Simulation summary

tetragonal ordered PbTe0.5Se0.5 (P4/mmm, tetragonal) / GFN1-xTB (tight binding) / volume: 28 Å³ per atom
Pt (Fm-3m) / SevenNet-0 (machine-learned potential) / volume: 16 Å³ per atom [expt.: volume 15.09 Å³/atom (diffraction)]
hexagonal YMn6Sn2Ge4 (P-6m2, hexagonal) / MACE-MPA-0 (machine-learned potential) / volume: 16 Å³ per atom
Re3Se4Cl (P-1) / SevenNet-l3i5+D3(BJ) (machine-learned potential) / volume: 22 Å³ per atom
CsHgBr3 (Pm-3m) / DFT-PBEsol (remark: doubtful) / volume: 34 Å³ per atom [expt.: volume 38.42 Å³/atom (diffraction)]
hexagonal diamond silicon (P63/mmc, hexagonal) / SevenNet-0 (machine-learned potential) / volume: 21 Å³ per atom [expt.: Si (Fd-3m): volume 20.02 Å³/atom (298 K, diffraction)]
monoclinic yttrium tantalate (P21, monoclinic) / r2SCAN+D3(BJ)-ATM / volume: 12 Å³ per atom [expt.: YTaO4 (P2/c): volume 12.25 Å³/atom (diffraction)]
rhombohedral GaInAsBi (R3m, rhombohedral) / DFT-PBE / volume: 31 Å³ per atom
triclinic ScInSiGeO7 (P1, triclinic) / DFT-PBE / volume: 13 Å³ per atom
monoclinic Sr2Pb2Bi3Cl3 (Cm, monoclinic) / DFT (LDA) / volume: 31 Å³ per atom
BaAg2As2 (I4/mmm) / DFT-PBEsol / volume: 23 Å³ per atom [expt.: volume 23.02 Å³/atom (295 K, diffraction)]
orthorhombic AuCuSn2 (Pnnm, orthorhombic) / PBE+D3 / volume: 21 Å³ per atom
trigonal ordered Ge0.5SiSn0.5C (P3m1, trigonal) / PET-MAD-S 1.6 (machine-learned potential) / volume: 15 Å³ per atom
monoclinic ordered Mg0.2Zn0.2Cd0.6O (Cm, monoclinic) / SevenNet-0 (machine-learned potential) / volume: 15 Å³ per atom
hexagonal WSTe (P63mc, hexagonal) / PBE+D3(BJ) / volume: 20 Å³ per atom
monoclinic ordered PtGe0.5Si0.5 (Pm, monoclinic) / PET-OMat-S (machine-learned potential) / volume: 16 Å³ per atom
triclinic ordered RbBSe1.25S1.75 (P1, triclinic) / DFT-PBEsol / volume: 24 Å³ per atom
Rb2PtI6 (Fm-3m) / PET-MAD-S 1.6 (machine-learned potential) / volume: 40 Å³ per atom [expt.: volume 39.20 Å³/atom (diffraction)]
RhPt (P4/mmm) / DFT-PBEsol / volume: 14 Å³ per atom
orthorhombic PdSn (Pnma, orthorhombic) / DFT-PBEsol / volume: 19 Å³ per atom [expt.: volume 18.74 Å³/atom (diffraction)]
rhombohedral In2NAs (R3m, rhombohedral) / PET-OMAD-S (machine-learned potential) / volume: 21 Å³ per atom
zinc-blende Si0.5Ge0.5 (F-43m, cubic) / GFN1-xTB (tight binding) / volume: 23 Å³ per atom
MgAlB4 (Immm) / DFT (r2SCAN) / volume: 9 Å³ per atom
tetragonal RbLaMg2O4 (P4/mmm, tetragonal) / MACE-MPA-0 (machine-learned potential) / volume: 16 Å³ per atom